First-principles data

[HSE06] Pt2TiZrSe4Te4, two-dimensional crystal: calculated band gap = 0.78 eV
[RPBE] WTeMo2O12 (I4mm, #107): calculated band gap = 1.10 eV
[PBE0@PBE] BiSi2NbO8 (I-4m2), (100) surface, 6.9 Å film: calculated band gap = 4.46 eV
[HSE06@PBE] Ge2N2O (110) surface (Cmc21, #36), film thickness 19.7 Å: calculated band gap = 3.46 eV
[LDA (VWN)] SiAl2 (P-3m1, #164): calculated band gap = 0.00 eV
[PBE] Nb4LiNaO10 (C2/m, #12): calculated band gap = 0.00 eV
[PBEsol] CdHgSTe (R3m), (11-20) surface, 6.6 Å film: calculated band gap = 1.02 eV
[r2SCAN] hexagonal WO3 (P6/mmm), (11-20) surface, 12.4 Å film: calculated band gap = 1.04 eV [lab value: WO3 (P6/mmm): band gap 2.81 eV (nanostructure, UV-vis diffuse reflectance)]
[r²SCAN+D3(BJ)] fluorite CdF2: calculated band gap = 3.83 eV [lab value: band gap 8.0 eV (approximate value)]
[PBE+D3(BJ)] Be2PI (R3m), sheet, 1 layer: calculated band gap = 1.56 eV
[PBE] α-PbO2-type SnO2 (Pbcn): calculated band gap = 1.38 eV [lab value: SnO2 (Pbcn): band gap 3.74 eV (film, optical transmission)]
[HSE06@PBE] Sn4RbCsCl5Br5 (P1, #1): calculated band gap = 3.75 eV